With r²SCANh, of the electrons alone, at long wavelengths, we obtain for GeLaS3 (P21/c) a birefringence of 0.042 and a refractive index of 2.450.
Calculations on Mg2Te3Zn (Cc) (gap: own, wavelength: 589, thickness: 500) with r2SCAN yield a calculated Kane energy of the transition across the least direct gap of 12.68 eV.
Experimentally, NiCu2Zn (P4/mmm) has a volume of 12.01 Å³/atom (diffraction). With r²SCAN, at 300 K with vibrations, we obtain for NiCu2Zn (P4/mmm) a volume at 300 K with vibrations by r2SCAN of 11.67 Å³ per atom.
With r2SCAN, we obtain for the (112) facet of CuAu-type copper gallium telluride a surface energy of 0.4 J/m2.